Computed values

We ran PET-MAD-S 1.6+D3(BJ) (machine-learned potential) on Cd7S5Se2 [R3m, #160] (+1% uniaxial strain along [1-100]) and found that its mean atomic volume is 25.9 Å3/atom.
When Cd2Cs2Cl3I3 [P-4m2, #115] is calculated with PET-OMAD-S (machine-learned potential) (remark: without LO-TO splitting), the highest optical phonon frequency at Γ is 242 cm⁻¹.
Experimentally, unstrained SrTiO3 (cubic perovskite, Pm-3m) has a highest zone-centre phonon of 544 cm⁻¹ (single crystal, 300 K, infrared ellipsometry). When cubic strontium titanate [Pm-3m, #221] (+2% uniaxial strain along [110], other dimensions held) is calculated with PET-MAD-S 1.6 (machine-learned potential) (remark: without LO-TO splitting), the highest optical phonon frequency at Γ is 510 cm⁻¹.
When ScHgC2 [P4/nmm] is calculated with DFT-PBE, the D_calc is 6.687 g cm⁻³, the nearest-neighbor distance averaged over all atoms is 1.840 Å, the unit-cell parameter a is 3.675 Å, the c is 9.911 Å and the average Hg-site bond length (8 nearest neighbors) is 2.987 Å.
In experiments on Ta2O5 (phase not stated), the formation enthalpy is -2090 kJ/mol (298 K). When Ta2O5 [I4/mmm] is calculated with DFT-PBEsol, the formation energy per atom is -2.73 eV per atom.
We ran DFT-PBE on Li3VO4 [Pmn21] (+1.6% uniaxial strain along [010], other dimensions held) and found that its E(ε) − E(0) is 0.693 meV/atom and its uniaxial stress (tension positive) is 1.752 GPa.
When Ti2CaBaO6 [P4/mmm, #123] (+1.8% shear strain between [110] and [001]) is calculated with DFT-PBE (remark: doubtful), the hole effective mass mh* harmonically averaged over directions is 1.257 m0.
In experiments on unstrained MoN (hexagonal, ordered, P63mc), the band gap is 0 eV (a metal, no gap). We ran DFT-PBE on delta-molybdenum mononitride [P63mc, #186] (+0.75% uniaxial strain along [0001]) and found that its computed energy band gap is 0.00 eV.
When Sc2GaAlO6 [P-6m2] (at 12 GPa) is calculated with DFT (LDA), the computed energy band gap is 3.70 eV.
When ReMoS3Se [Pmm2, #25] (+3.6% shear strain between [001] and [100]) is calculated with PBE+D3(BJ), the nearest-neighbor distance averaged over all atoms is 2.407 Å, the smallest first-neighbour distance of selenium is 2.516 Å and the longest Se–neighbour distance in the first coordination sphere is 2.548 Å.
In the lab, unstrained SnTe (NaCl type, Fm-3m) shows a band gap of 0.3 eV. When rock-salt tin telluride (on the lattice of PbTe) is calculated with DFT (LDA), the computed energy band gap is 0.00 eV.
When ordered Sn0.125Si0.875C [P3m1, #156] (-2% uniaxial strain along [0001]) is calculated with HSE06@PBE, the computed energy band gap is 1.90 eV.
When β-tin silicon [I41/amd, #141] (+1% biaxial strain in the (001) plane) is calculated with PET-OMAD-S (machine-learned potential), the wavenumber of the lowest-lying optical phonon at the Brillouin zone centre (negative if imaginary) is 133.1 cm⁻¹.
When RuZrSr2O6 [I4/m, #87] (-0.8% biaxial strain in the (100) plane) is calculated with DFT-PBEsol, the magnetic moment per atom is 0.20 Bohr magnetons per atom.
We ran DFT-PBEsol on Sn2GeSi [R3m] (+2.4% biaxial strain in the (0001) plane) and found that its mean atomic volume is 29.3 Å3/atom.
In experiments on unstrained SnO2 (P42/mnm), the electron mass is 0.3 m_e (density-of-states). We ran DFT-PBEsol on pyrite-type SnO2 [Pa-3] (-1% biaxial strain in the (111) plane) and found that its effective mass of electrons is 0.10 m0.
When Sn4GePb3 [Pm, #6] is calculated with LAK, the DOS within ~0.2 eV of EF is 0.160 states/eV per atom.
When ordered AlAs0.5P0.5 [P-4m2, #115] is calculated with DFT-PBE, the wavenumber of the lowest-lying optical phonon at the Brillouin zone centre (negative if imaginary) is 122.1 cm⁻¹, the mean high-frequency relative permittivity is 8.743 and the long-wavelength index of refraction (isotropic average) is 2.957.
We ran SevenNet-0 (machine-learned potential) on Sn2SSe [P4/mmm] (-1.6% uniaxial strain along [100]) and found that its E(ε) − E(0) is 0.769 meV/atom and its uniaxial stress (tension positive) is -0.573 GPa.
We ran MACE-MPA-0 (machine-learned potential) on FeTiBi2O6 [Amm2, #38] (-1.5% biaxial strain in the (001) plane) and found that its E(ε) − E(0) is 4.087 meV/atom and its direction-averaged in-plane stress σip (positive for tension) is -2.731 GPa.
When Ti2Zr2HfO10 [R-3m, #166] is calculated with DFT-PBE, the effective mass of electrons is 1.53 m0.
We ran GFN1-xTB (tight binding) on Sn2Ge5Si5 [Pm, #6] and found that its mean atomic volume is 24.5 Å3/atom.
When Pd9Pt2Mn [P-3m1, #164] (on the lattice of MnPt2Ni9) is calculated with DFT (LDA) (remark: doubtful), the DOS within ~0.4 eV of EF is 1.057 states/eV per atom and the spin polarization near EF is 11.05 %.
We ran PET-OMat-S (machine-learned potential) on Nb2TiHf3N6 [C2/m, #12] (+1.5% uniaxial strain along [001]) and found that its E(ε) − E(0) is 2.281 meV/atom and its uniaxial stress (tension positive) is 4.246 GPa.
We ran DFT-PBE on ZrSi2N4 [Pm, #6] (+2% uniaxial strain along [100]) and found that its longest Si–neighbour distance in the first coordination sphere is 1.856 Å and its mean ε_trans is -0.436 %.
In the lab, unstrained SiO2 (Fd-3m) shows a volume of 15.04 Å³/atom (diffraction). When ideal β-cristobalite silica (+2.4% uniaxial strain along [111]) is calculated with DFT-PBE, the mean atomic volume is 17.5 Å3/atom.
We ran DFT-PBE on Cr2WMoN4 [P3m1] (-3% biaxial strain in the (0001) plane, other dimensions held) and found that its nearest-neighbor distance averaged over all atoms is 2.052 Å, its smallest first-neighbour distance of tungsten is 2.096 Å and its longest W–neighbour distance in the first coordination sphere is 2.098 Å.
We ran DFT-PBEsol on ZnSiPAs [P3m1, #156] and found that its D_calc is 4.076 g cm⁻³, its nearest-neighbor distance averaged over all atoms is 2.284 Å, its unit-cell parameter a is 3.843 Å, its c is 6.351 Å and its average Si-site bond length (4 nearest neighbors) is 2.387 Å.
When Pb3Se2Te [P-3m1, #164] (+1.5% biaxial strain in the (0001) plane) is calculated with GFN1-xTB (tight binding) (remark: without LO-TO splitting), the highest optical phonon frequency at Γ is 183 cm⁻¹.
We ran PET-OMat-S (machine-learned potential) on Hf2ZrTi2N5 [R3m] (-1.5% biaxial strain in the (0001) plane) and found that its E(ε) − E(0) is 6.983 meV/atom and its direction-averaged in-plane stress σip (positive for tension) is -6.938 GPa.
As measured, unstrained RbBr (Fm-3m) has a band gap of 7.7 eV (single crystal). We ran PBE+D3(BJ) on rock-salt RbBr [Fm-3m] (+1% biaxial strain in the (001) plane) and found that its computed energy band gap is 4.37 eV.
We ran DFT-PBE on ordered Sn0.1Si0.4Ge0.5 [Imm2, #44] and found that its formation energy per atom is 0.05 eV per atom.